Calculated properties

Crystal  Space group  measured  Functional  Atomic volume [Å3/atom]
Li4Mg  C2/m  -  MEAM (force field)  21.3
D019 Ni₃Sn  -  volume = 12.89 Å³/atom (diffraction)  PBEsol  12.4
monoclinic ZrMo₂S₆  #8  -  optB88-vdW  19.5
PtNiSi2  Pmc21  -  PBE  13.8
gamma-trisilicon tetranitride  -  Si3N4 (P63/m): volume = 10.39 Å³/atom (200 K, diffraction)  PBEsol  8.4
Hg2SSe  Cm  -  PET-OMat-S (machine-learned potential)  28.9
monoclinic AlB₃N₂P₂  #8  -  MACE-MPA-0 (machine-learned potential)  10.4
orthorhombic copper(I) gallium oxide  #33  volume = 11.90 Å³/atom (293 K, diffraction)  r2SCAN  11.8
rhombohedral ordered Si₀.₅Ge₀.₂₅Sn₀.₂₅  #160  -  PET-MAD-S 1.6 (machine-learned potential)  24.4
rhombohedral germanium(II) sulfide  #160  GeS (Pnma): volume = 20.54 Å³/atom (diffraction)  PBEsol  19.2
tausonite (strontium titanium trioxide)  -  volume = 11.91 Å³/atom (diffraction)  RPBE  12.5
orthorhombic SnSiGe₂O₈  #47  -  MACE-MPA-0 (machine-learned potential)  10.0